Simulation summary

MACE-MPA-0 (machine-learned potential) gives Au6CdPt (I4/mmm, No. 139) a C44 of 32.91 GPa, an isotropic Poisson ratio (VRH) of 0.413, a longitudinal sound velocity vl (polycrystalline) of 3.107 km s⁻¹, an isotropic aggregate VS of 1.195 km s⁻¹ and a ΘD (elastic) of 154.0 K. PET-OMat-S (machine-learned potential) predicts that Fe5NiPt4 (P4/mmm, No. 123) has a C44 of 107.3 GPa, an isotropic Poisson ratio (VRH) of 0.272, a longitudinal sound velocity vl (polycrystalline) of 4.424 km s⁻¹, an isotropic aggregate VS of 2.478 km s⁻¹ and a ΘD (elastic) of 345.1 K. PET-MAD-S 1.6 (machine-learned potential) gives BeCd3Se6Zn2 (P3m1, No. 156) a C44 of 17.82 GPa, an isotropic Poisson ratio (VRH) of 0.328, a longitudinal sound velocity vl (polycrystalline) of 3.931 km s⁻¹, an isotropic aggregate VS of 1.989 km s⁻¹ and a ΘD (elastic) of 227.8 K. PET-OMat-S (machine-learned potential) predicts that Au3Mg4 (I4/mmm, No. 139) has a C44 of 30.38 GPa and an isotropic Poisson ratio (VRH) of 0.344. SevenNet-l3i5 (machine-learned potential) gives CaZnGe (P63/mmc) a C44 of 20.70 GPa, an isotropic Poisson ratio (VRH) of 0.299, a longitudinal sound velocity vl (polycrystalline) of 4.353 km s⁻¹, an isotropic aggregate VS of 2.333 km s⁻¹ and a ΘD (elastic) of 276.1 K. PET-OMat-S (machine-learned potential) predicts that ZnS (zinc sulphide) (P42/mnm, No. 136) has a C44 of 25.00 GPa, an isotropic Poisson ratio (VRH) of 0.308, a longitudinal sound velocity vl (polycrystalline) of 5.170 km s⁻¹, an isotropic aggregate VS of 2.721 km s⁻¹ and a ΘD (elastic) of 327.0 K. Experiment gives ZnS (F-43m) a Poisson's ratio of 0.32 (295 K, Voigt-Reuss-Hill average of measured elastic constants) and a transverse speed of sound of 2.78 km/s (from the shear modulus and density). Experiment gives ZnS (cubic, F-43m) a Debye temperature of 330 K. Experiment gives ZnS (sphalerite, F-43m) a longitudinal speed of sound of 5.36 km/s. PET-OMat-S+D3(BJ) (machine-learned potential) gives CdHgSe2 (R3m, No. 160) a C44 of 11.76 GPa, an isotropic Poisson ratio (VRH) of 0.370, a longitudinal sound velocity vl (polycrystalline) of 3.140 km s⁻¹, an isotropic aggregate VS of 1.427 km s⁻¹ and a ΘD (elastic) of 155.7 K. GGA-PBEsol gives AlNbNiTa (F-43m, No. 216) a C44 of 26.34 GPa, an isotropic Poisson ratio (VRH) of 0.433, a longitudinal sound velocity vl (polycrystalline) of 4.507 km s⁻¹, an isotropic aggregate VS of 1.549 km s⁻¹ and a ΘD (elastic) of 211.8 K. PET-OMat-S (machine-learned potential) gives Fe6MnNi7 (P4/mmm, No. 123) a C44 of 120.2 GPa, an isotropic Poisson ratio (VRH) of 0.285, a longitudinal sound velocity vl (polycrystalline) of 5.694 km s⁻¹, an isotropic aggregate VS of 3.124 km s⁻¹ and a ΘD (elastic) of 462.9 K. DFT-LDA predicts that AuGaTe2 (I-42d) has a C44 of 25.17 GPa, an isotropic Poisson ratio (VRH) of 0.361, a longitudinal sound velocity vl (polycrystalline) of 3.404 km s⁻¹, an isotropic aggregate VS of 1.587 km s⁻¹ and a ΘD (elastic) of 172.8 K. DFT-LDA predicts that AsGaO3 (R3m, No. 160) (remark: doubtful: the cell is unstable against strain in DFT) has a C44 of 12.00 GPa, an isotropic Poisson ratio (VRH) of 0.405, a longitudinal sound velocity vl (polycrystalline) of 5.130 km s⁻¹, an isotropic aggregate VS of 2.053 km s⁻¹ and a ΘD (elastic) of 302.8 K. SevenNet-0 (machine-learned potential) gives Ga2MgN4Si (I-42m, No. 121) a C44 of 136.7 GPa, an isotropic Poisson ratio (VRH) of 0.284, a longitudinal sound velocity vl (polycrystalline) of 8.034 km s⁻¹, an isotropic aggregate VS of 4.411 km s⁻¹ and a ΘD (elastic) of 654.0 K. MACE-MPA-0 (machine-learned potential) predicts that CdPb4Se2Te3 (R3m, No. 160) has a C44 of 18.50 GPa, an isotropic Poisson ratio (VRH) of 0.348, a longitudinal sound velocity vl (polycrystalline) of 2.767 km s⁻¹, an isotropic aggregate VS of 1.335 km s⁻¹ and a ΘD (elastic) of 141.0 K. GGA-PBEsol predicts that Br2ILi (P63/mmc, No. 194) has a C44 of -2.63 GPa. SevenNet-l3i5 (machine-learned potential) gives CaAgSe2 (P4/mmm) a C44 of 9.22 GPa and an isotropic Poisson ratio (VRH) of 0.352. MACE-MPA-0 (machine-learned potential) gives FePt7Si2 (I4/mmm, No. 139) a C44 of 72.67 GPa, an isotropic Poisson ratio (VRH) of 0.351, a longitudinal sound velocity vl (polycrystalline) of 4.412 km s⁻¹, an isotropic aggregate VS of 2.115 km s⁻¹ and a ΘD (elastic) of 284.6 K. SevenNet-l3i5 (machine-learned potential) gives NiAgGa4 (P4/mmm) (remark: doubtful: it relaxed to a cell whose proportions differ from the given one's by over 8%) a C44 of 16.34 GPa, an isotropic Poisson ratio (VRH) of 0.394, a longitudinal sound velocity vl (polycrystalline) of 3.645 km s⁻¹, an isotropic aggregate VS of 1.527 km s⁻¹ and a ΘD (elastic) of 197.4 K. GGA-PBEsol predicts that Co3Sc2Si (P63/mmc, No. 194) has a C44 of 64.13 GPa, an isotropic Poisson ratio (VRH) of 0.283, a longitudinal sound velocity vl (polycrystalline) of 6.782 km s⁻¹, an isotropic aggregate VS of 3.733 km s⁻¹ and a ΘD (elastic) of 525.9 K. MACE-MPA-0 (machine-learned potential) gives InPd3Sn2 (P6/mmm, No. 191) (using the Ni3InSn2 cell parameters) a C44 of 65.29 GPa, an isotropic Poisson ratio (VRH) of 0.348, a longitudinal sound velocity vl (polycrystalline) of 5.815 km s⁻¹, an isotropic aggregate VS of 2.810 km s⁻¹ and a ΘD (elastic) of 362.5 K. HSE predicts that AgAuHf (I4mm, No. 107) has a C44 of 64.37 GPa. PET-MAD-S 1.6 (machine-learned potential) gives α-GeTa3 a C44 of 69.50 GPa, an isotropic Poisson ratio (VRH) of 0.312, a longitudinal sound velocity vl (polycrystalline) of 4.373 km s⁻¹, an isotropic aggregate VS of 2.287 km s⁻¹ and a ΘD (elastic) of 294.8 K. MACE-MPA-0 (machine-learned potential) gives AsHgKLi (R3m, No. 160) a C44 of 5.19 GPa, an isotropic Poisson ratio (VRH) of 0.300, a longitudinal sound velocity vl (polycrystalline) of 2.608 km s⁻¹, an isotropic aggregate VS of 1.393 km s⁻¹ and a ΘD (elastic) of 151.2 K. MACE-MPA-0 (machine-learned potential) gives BiHInRb (P3m1, No. 156) a C44 of 11.09 GPa, an isotropic Poisson ratio (VRH) of 0.293, a longitudinal sound velocity vl (polycrystalline) of 2.476 km s⁻¹, an isotropic aggregate VS of 1.339 km s⁻¹ and a ΘD (elastic) of 140.0 K. PET-OMat-S (machine-learned potential) gives Nb4PtRu3Si8 (I-42m, No. 121) a C44 of 104.4 GPa, an isotropic Poisson ratio (VRH) of 0.249, a longitudinal sound velocity vl (polycrystalline) of 6.193 km s⁻¹, an isotropic aggregate VS of 3.580 km s⁻¹ and a ΘD (elastic) of 476.5 K.